First-principles data

* In2Hf2O7 (C2/m): SevenNet-l3i5 (machine-learned potential) (remark: doubtful: the cell is unstable against strain in DFT) Voigt–Reuss–Hill shear modulus 28.72 GPa, polycrystalline Young's modulus (Hill) 79.07 GPa, VRH Poisson's ratio 0.376, longitudinal sound velocity vl (polycrystalline) 4.629 km/s, polycrystalline transverse sound velocity 2.061 km/s, Debye temperature ΘD from the average sound velocity 277.1 K
* rhombohedral Mg4 Mn1 O5 (R-3m): rigid-ion Morse (force field) Voigt–Reuss–Hill shear modulus 94.92 GPa, polycrystalline Young's modulus (Hill) 237.6 GPa, elastic stiffness c11 286.4 GPa, elastic stiffness c12 97.53 GPa, elastic stiffness c13 93.90 GPa, elastic stiffness c33 291.4 GPa
* rhombohedral Mo1 Se1 Te1 (R3m): PET-OMat-S+D3(BJ) (machine-learned potential) Voigt–Reuss–Hill shear modulus 37.72 GPa, polycrystalline Young's modulus (Hill) 91.76 GPa, elastic stiffness c11 161.8 GPa, elastic stiffness c12 37.29 GPa, elastic stiffness c13 15.93 GPa, elastic stiffness c33 69.98 GPa
* trigonal Mg3 O2 Se1 (P-3m1), fixed Mg3O2S cell: SevenNet-0 (machine-learned potential) Voigt–Reuss–Hill shear modulus 68.47 GPa, polycrystalline Young's modulus (Hill) 177.9 GPa, elastic stiffness c11 221.1 GPa, elastic stiffness c12 116.4 GPa, elastic stiffness c13 96.81 GPa, elastic stiffness c33 265.0 GPa
* cubic ordered Sn0.5Si0.5O2 (F-43m): MACE-MPA-0 (machine-learned potential) Voigt–Reuss–Hill shear modulus 25.42 GPa, polycrystalline Young's modulus (Hill) 70.35 GPa, elastic stiffness c11 117.0 GPa, elastic stiffness c12 92.66 GPa, elastic stiffness c44 41.38 GPa, VRH Poisson's ratio 0.384
* orthorhombic Ga1 Pt2 Sb1 (Pmn2_1): SevenNet-0 (machine-learned potential) Voigt–Reuss–Hill shear modulus 19.26 GPa, polycrystalline Young's modulus (Hill) 54.94 GPa, VRH Poisson's ratio 0.426, longitudinal sound velocity vl (polycrystalline) 3.379 km/s, polycrystalline transverse sound velocity 1.212 km/s, Debye temperature ΘD from the average sound velocity 155.2 K
* orthorhombic Co1 Cu2 Ni1 (Imm2): EAM (force field) Voigt–Reuss–Hill shear modulus 63.24 GPa, polycrystalline Young's modulus (Hill) 163.7 GPa, VRH Poisson's ratio 0.294, longitudinal sound velocity vl (polycrystalline) 4.957 km/s, polycrystalline transverse sound velocity 2.675 km/s, Debye temperature ΘD from the average sound velocity 393.9 K
* orthorhombic C2 Ge2 Pb1 Si3 (Cmm2): PET-MAD-S 1.6 (machine-learned potential) Voigt–Reuss–Hill shear modulus 48.80 GPa, polycrystalline Young's modulus (Hill) 124.7 GPa, VRH Poisson's ratio 0.277, longitudinal sound velocity vl (polycrystalline) 5.306 km/s, polycrystalline transverse sound velocity 2.946 km/s, Debye temperature ΘD from the average sound velocity 379.9 K
* orthorhombic Ge2 O6 Sc1 Ta1 (Amm2): MACE-MPA-0 (machine-learned potential) Voigt–Reuss–Hill shear modulus 30.69 GPa, polycrystalline Young's modulus (Hill) 82.99 GPa, VRH Poisson's ratio 0.352, longitudinal sound velocity vl (polycrystalline) 4.901 km/s, polycrystalline transverse sound velocity 2.343 km/s, Debye temperature ΘD from the average sound velocity 326.5 K
* monoclinic ordered Ta0.25Nb0.75N (C2/m): MACE-MPA-0 (machine-learned potential) Voigt–Reuss–Hill shear modulus 79.75 GPa, polycrystalline Young's modulus (Hill) 218.1 GPa, VRH Poisson's ratio 0.367, longitudinal sound velocity vl (polycrystalline) 6.295 km/s, polycrystalline transverse sound velocity 2.884 km/s, Debye temperature ΘD from the average sound velocity 433.0 K
* orthorhombic Cd5 Hg2 Se1 Te6 (Imm2): PET-OMAD-S+D3(BJ) (machine-learned potential) Voigt–Reuss–Hill shear modulus 11.69 GPa, polycrystalline Young's modulus (Hill) 32.33 GPa, VRH Poisson's ratio 0.383, longitudinal sound velocity vl (polycrystalline) 3.041 km/s, polycrystalline transverse sound velocity 1.324 km/s, Debye temperature ΘD from the average sound velocity 140.0 K
* orthorhombic Ga2 Hg1 S4 (Ama2): PET-MAD-S 1.6+D3(BJ) (machine-learned potential) Voigt–Reuss–Hill shear modulus 19.85 GPa, polycrystalline Young's modulus (Hill) 51.87 GPa, Γ-point frequency of the computational cell's topmost phonon branch 376.3 cm^-1, energy per atom referenced to the I-4 atomic arrangement 54.56 meV per atom, VRH Poisson's ratio 0.306, longitudinal sound velocity vl (polycrystalline) 3.796 km/s
* trigonal Mg1 N2 Sn1 (P3m1): MACE-MPA-0 (machine-learned potential) Voigt–Reuss–Hill shear modulus 53.39 GPa, polycrystalline Young's modulus (Hill) 138.9 GPa, elastic stiffness c11 201.4 GPa, elastic stiffness c12 98.29 GPa, elastic stiffness c13 68.04 GPa, elastic stiffness c33 181.7 GPa
* α-Sn: MACE-MPA-0 (machine-learned potential) Voigt–Reuss–Hill shear modulus 10.71 GPa, polycrystalline Young's modulus (Hill) 29.25 GPa, elastic stiffness c11 48.06 GPa, elastic stiffness c12 30.21 GPa, elastic stiffness c44 12.10 GPa, VRH Poisson's ratio 0.365 [lab value: C11 69 GPa (semiconducting form), C12 29.3 GPa (gray tin), C44 36.2 GPa (semiconducting form); Sn (I41/amd): Poisson's ratio 0.36; Sn (tetragonal, I41/amd): Young's modulus 54.3 GPa (polycrystal); Sn (β, I41/amd): shear modulus 18.4 GPa (293 K)]
* cubic Na3 P1 Se3 (P2_13): PET-OMAD-S (machine-learned potential) Voigt–Reuss–Hill shear modulus 10.47 GPa, polycrystalline Young's modulus (Hill) 26.77 GPa, elastic stiffness c11 32.83 GPa, elastic stiffness c12 13.78 GPa, elastic stiffness c44 11.15 GPa, VRH Poisson's ratio 0.278
* orthorhombic Cd3 S1 Se2 (Immm): PET-MAD-S 1.6 (machine-learned potential) Voigt–Reuss–Hill shear modulus 32.40 GPa, polycrystalline Young's modulus (Hill) 84.11 GPa, VRH Poisson's ratio 0.298, longitudinal sound velocity vl (polycrystalline) 4.120 km/s, polycrystalline transverse sound velocity 2.210 km/s, Debye temperature ΘD from the average sound velocity 262.2 K